Computed values

With DFT-HSE06, we obtain for Ni2FeTaO6 in R3 a calculated E<sub>g</sub> (direct) of 3.56 eV.
Calculations on Cs<sub>5</sub>CuO<sub>2</sub>S in #123 with DFT-HSE06 yield a calculated E<sub>g</sub> (direct) of 2.20 eV.
Calculations on osmium tetraphosphide (OsP<sub>4</sub>) in #14 with DFT-HSE06 yield a calculated E<sub>g</sub> (direct) of 2.16 eV. Experimentally, OsP4 (h, triclinic, P-1) has a band gap of 0.6 eV (powder, 450 to 500 K, thermal gap, twice the resistivity activation energy, resistivity vs temperature).
Calculations on Mg<sub>2</sub>ZnN<sub>2</sub> in #137 with DFT-HSE06 yield a calculated E<sub>g</sub> (direct) of 1.53 eV and a D<sub>calc</sub> of 3.86 g cm⁻³.
Calculations on rubidium dititanate (Rb<sub>2</sub>Ti<sub>2</sub>O<sub>5</sub>) in #12 with DFT-HSE06 yield a calculated E<sub>g</sub> (direct) of 5.14 eV.
Calculations on TlAl<sub>2</sub>TeBr<sub>5</sub> in #2 with HSEsol yield a calculated E<sub>g</sub> (direct) of 4.59 eV, a calculated SOC-corrected band gap of 4.28 eV, a D<sub>calc</sub> of 3.91 g cm⁻³ and a signed distance to the hull of all other phases (positive above) of 4 meV per atom.
With DFT-HSE06, we obtain for sodium tellurate (Na<sub>2</sub>TeO<sub>4</sub>) in #74 a calculated E<sub>g</sub> (direct) of 3.07 eV, a D<sub>calc</sub> of 4.26 g cm⁻³ and a signed distance to the hull of all other phases (positive above) of 221 meV per atom. Experimentally, Na2TeO4 (orthorhombic, Pbcn) has a density of 4.28 g/cm³ (measured density).
With r²SCAN+U, we obtain for MoO<sub>2</sub>(SeO<sub>3</sub>) in #14 a calculated E<sub>g</sub> (direct) of 2.92 eV.
Calculations on TlScF4 in Cmcm with r²SCAN0 yield a calculated E<sub>g</sub> (direct) of 6.89 eV, a D<sub>calc</sub> of 5.09 g cm⁻³ and a signed distance to the hull of all other phases (positive above) of 5 meV per atom.
Calculations on BiSiTe<sub>3</sub> in #148 with DFT-HSE06 yield a calculated E<sub>g</sub> (direct) of 1.24 eV. As measured, it has a band gap of 0.25 eV (infrared absorption edge).
With DFT-HSE06, we obtain for PdSeS in Cc a calculated E<sub>g</sub> (direct) of 1.96 eV. When PdSeS (alloy, Pbca) is measured, the band gap is 0.65 eV.
Calculations on Pb<sub>3</sub>Nb<sub>4</sub>O<sub>13</sub> in #160 with DFT-r2SCAN yield a calculated E<sub>g</sub> (direct) of 3.20 eV.
Calculations on lanthanum metaborate (LaB<sub>3</sub>O<sub>6</sub>) in #15 with DFT-r2SCAN yield a calculated E<sub>g</sub> (direct) of 5.47 eV.
With r²SCAN+U, we obtain for Ni<sub>6</sub>CoO<sub>7</sub> in #160 a calculated E<sub>g</sub> (direct) of 0.35 eV.
Calculations on lead(II) oxide (PbO) in #64 with DFT-HSE06 yield a calculated E<sub>g</sub> (direct) of 3.21 eV. As measured, PbO (P4/nmm) has a smallest direct gap of 2.84 eV (300 K, optical absorption).
Calculations on Cs<sub>2</sub>LiInF<sub>6</sub> in #166 with DFT-HSE06 yield a calculated E<sub>g</sub> (direct) of 7.79 eV.